DFT results

With r2SCAN meta-GGA, we obtain for Ga₃AlAs₂Sb₂ [No. 156] a mean atomic volume of 26 Å3/atom.
With DFT (PBEsol), we obtain for PbGe₂SSe₂ [No. 164] a mean atomic volume of 23 Å3/atom.
Calculations on trigonal BaSi₂ with PBEsol+D3 yield a mean atomic volume of 24 Å3/atom. As measured, BaSi2 (P-3m1) has a volume of 25.20 Å³/atom (diffraction).
With r2SCAN meta-GGA, we obtain for SbSO [No. 139] (uniaxial strain ε = -2% along [110]) a mean atomic volume of 17 Å3/atom.
Calculations on hexagonal InN with DFT-LDA yield a mean atomic volume of 15 Å3/atom. As measured, it has a volume of 15.39 Å³/atom (diffraction).
With r2SCAN meta-GGA, we obtain for MgZnO2 [Cmmm] (+0.75% biaxial strain in the (001) plane) a mean atomic volume of 12 Å3/atom.
Calculations on Rb₂AuCl [No. 63] (uniaxial strain ε = +2.4% along [010]) with HSE06 hybrid DFT yield a mean atomic volume of 39 Å3/atom.
Calculations on HfNiP [No. 187] ((0001)-plane biaxial strain: +1.2%) with HSE06 hybrid DFT yield a mean atomic volume of 15 Å3/atom.
With r2SCAN meta-GGA, we obtain for CaMg₃Ge₈ [No. 166] a mean atomic volume of 22 Å3/atom.
Calculations on Pd₃FeAg₂ [No. 123] with EAM (force field) (remark: doubtful: it relaxed to a cell whose proportions differ from the given one's by over 8%) yield a mean atomic volume of 15 Å3/atom.
With Stillinger-Weber (force field), we obtain for CdHg₂Zn₂Te₅ [No. 160] a mean atomic volume of 31 Å3/atom.
Calculations on Co₂Zn₂Ge [No. 164] with MACE-MPA-0 (machine-learned potential) yield a mean atomic volume of 14 Å3/atom.
With SCAN, we obtain for Na₂SrSiO₄ [No. 121] a mean atomic volume of 13 Å3/atom.
With HSE06 hybrid DFT, we obtain for Ga₃AlP₂As₂ [No. 160] a mean atomic volume of 22 Å3/atom.
Calculations on PbSiO₃ [No. 221] with MACE-MPA-0 (machine-learned potential) yield a mean atomic volume of 11 Å3/atom. In experiments on PbSiO3 (P2/c), the volume is 14.79 Å³/atom (diffraction).
Calculations on In6GaAlAs8 [R3m] with PET-OMAD-S (machine-learned potential) yield a mean atomic volume of 27 Å3/atom.
Calculations on BiTeS [C2/m] with DFT-LDA yield a mean atomic volume of 29 Å3/atom.
With HSE06 hybrid DFT, we obtain for WFe₃Si₂ [No. 123] (uniaxial strain ε = +0.75% along [100]) a mean atomic volume of 11 Å3/atom.
Calculations on PtMnTe₄ [No. 10] with r2SCAN+rVV10 (remark: not the ground state) yield a mean atomic volume of 26 Å3/atom.
With DFT-LDA, we obtain for Ca₃PtO₄ [No. 139] a mean atomic volume of 13 Å3/atom.
With PET-MAD-S 1.6 (machine-learned potential), we obtain for Ba₂SiO₄ [No. 139] a mean atomic volume of 14 Å3/atom. Experiment gives Ba2SiO4 (Pnma) a volume of 15.84 Å³/atom (diffraction).
With DFT (PBEsol), we obtain for Ti4SiC2As [P-6m2] a mean atomic volume of 13 Å3/atom.
Calculations on CdBe₄S₂Se₃ [No. 44] with PET-MAD-S 1.6 (machine-learned potential) yield a mean atomic volume of 18 Å3/atom.
Calculations on MgSc₂Zr [No. 99] with WC yield a mean atomic volume of 23 Å3/atom.